crystal, symmetry, experimental value, method, volume [Å³/atom]
Au3Cd2, C2/m, -, SevenNet-0 (machine-learned potential), 19.2
Si4Ge3C, P-43m, -, PBE, 18.4
CoFe₃, Immm, -, PBEsol, 11.0
CuFe, P4/mmm, -, PBE, 12.0
orthorhombic tridymite (O₂Si), C222₁, volume = 15.08 Å³/atom (diffraction), BKS (force field), 14.8
AgAl₂CuS₄, I4̄, -, PBE, 20.1
Li2TaNbO6, Amm2, -, MACE-MPA-0 (machine-learned potential), 14.7
Ag₂Cd, P6₃/mmc, -, PBE, 20.0
1T-PtSe2, P-3m1, volume = 20.18 Å³/atom (diffraction), PBE+D3(BJ), 19.7
TiNbCN, R3m, -, PBEsol, 10.2
NaLiTaNbO6, R3, -, RPBE, 12.9
CGeSi₆, R3, -, PET-MAD-S 1.6 (machine-learned potential), 16.2
AlGa₂InO₆, R3, -, r²SCAN, 10.1
AsGa₂N, R3m, -, PBE, 17.6
3R-MoSe₂, -, -, rev-vdW-DF2, 20.5
AlGaN₂, Cm, -, PBEsol, 10.9